First-principles data

C₂H₄N₄ (P2₁/c, monoclinic), P = 0.5 GPa | rVV10 | atomic volume 10 Å³/atom; vs measured: C2H4N4 (P21/c) at ambient pressure: volume 10.72 Å³/atom (200 K, diffraction)
V₈Cr (I4/mmm, tetragonal) | BEEF-vdW | theoretical band gap 0.0 eV
Pb₈S₅SeTe₂ (P2/m, monoclinic), +4.5% [001] uniaxial strain | HSE06 hybrid DFT | atomic volume 29 Å³/atom
vacancy-ordered double perovskite Rb2PtCl6 (Fm-3m), +0.5% biaxial strain in the (001) plane | GGA-PBEsol | atomic volume 27 Å³/atom; vs measured: unstrained Rb2PtCl6 (Fm-3m): volume 26.82 Å³/atom (diffraction)
NiCo₃Ge₃Si (R3, rhombohedral) | r2SCAN+rVV10 | density of states within about 0.2 eV of the Fermi energy 0.411 states/eV per atom
SrNi2P2 (I4/mmm) | HSE06 hybrid DFT | atomic volume 17 Å³/atom
SrAu₂ (P6/mmm, hexagonal), lattice parameters set to BaAu₂ values | GGA-PBEsol | ΘD (elastic) 128.5 K
Ba₂LaTaO₆ (C2/m, monoclinic), +1% strain along [100], no Poisson relaxation | HSE06 hybrid DFT | theoretical lowest direct bandgap 5.145 eV
In₂ZnN (Cmcm, orthorhombic), +3% strain along [100], no Poisson relaxation | GGA-PBEsol | density of states within about 0.2 eV of the Fermi energy 0.227 states/eV per atom | total energy per atom referenced to zero strain 6.430 meV per atom | uniaxial stress (+ tensile, − compressive) 4.191 GPa
Bi₂Se₃ (P2₁/m, monoclinic) | r2SCAN meta-GGA | median optical excitation energy 3.091 eV
InCoSb (F4̄3m, cubic) | RPA@r2SCAN | ΔHf 0.0 eV atom⁻¹
FePtCu₂ (I4̄m2, tetragonal) | r2SCAN meta-GGA | density of states within about 0.2 eV of the Fermi energy 0.581 states/eV per atom | mean Fermi speed 3.406 10⁵ m/s | spin polarization P close to the Fermi level -58.68 % | highest spin moment of any atom 3.352 Bohr magnetons | orbital part of the moment on the most strongly magnetic element 0.053 Bohr magnetons